First-principles data

Crystal; Space group; System; Theory; Result; experiment
CdLuNO; Pmma, no. 51; -; PBEsol; "transverse speed of sound in a polycrystal 2.172 km/s; elastic Debye temperature 294.6 K"; -
Ag2AlInS2Se2; C2, no. 5; -; MVS; electron effective mass 0.22 electron masses; -
Ti-Ir-Rh-In compound TiIrRhIn; I-4m2, no. 119; -; r²SCAN; resistivity times mean free path, ρλ (along c) 5.896 10⁻¹⁶ Ω m²; -
Bi2GeSe6Si; P31m, no. 157; -; rVV10; formation energy -0.35 eV per atom; -
Br2Cl4Cs2Hf; C2/m, no. 12; -; r²SCAN+D3(BJ); static dielectric constant 6.7; -
Ti-Al compound TiAl; P21/m, no. 11; -; LDA; density of states within about 0.2 eV of the Fermi level 1.038 states/eV per atom; -
Rh-Zn-In compound Rh2ZnIn; P4/mmm, no. 123; +2% biaxial (110) strain at constant perpendicular cell length; HSE06; "density of states within about 0.2 eV of the Fermi level 0.279 states/eV per atom; mean Fermi velocity 7.349 10⁵ m/s; energy relative to the unstrained cell 14.56 meV/atom; mean in-plane stress, positive in tension 7.430 GPa"; -
SrPdPt2O6; Cmmm; +1.5% biaxial strain in the (100) plane; AM05; density of states within about 0.2 eV of the Fermi level 0.234 states/eV per atom; -
C2GeSi4Sn5; Cm, no. 8; -; r²SCAN; formation energy 0.35 eV per atom; -
CdPb2S3; Immm; -; MACE-MPA-0 (machine-learned potential); volume 25.0 Å³ per atom; -
WC-type MoN; P-6m2, no. 187; -; LDA; volume 9.7 Å³ per atom; MoN (P63mc): volume = 10.01 Å³/atom (diffraction)
Li2S2SiTe2Zn; C2, no. 5; -; PBEsol; bulk modulus 40 GPa; -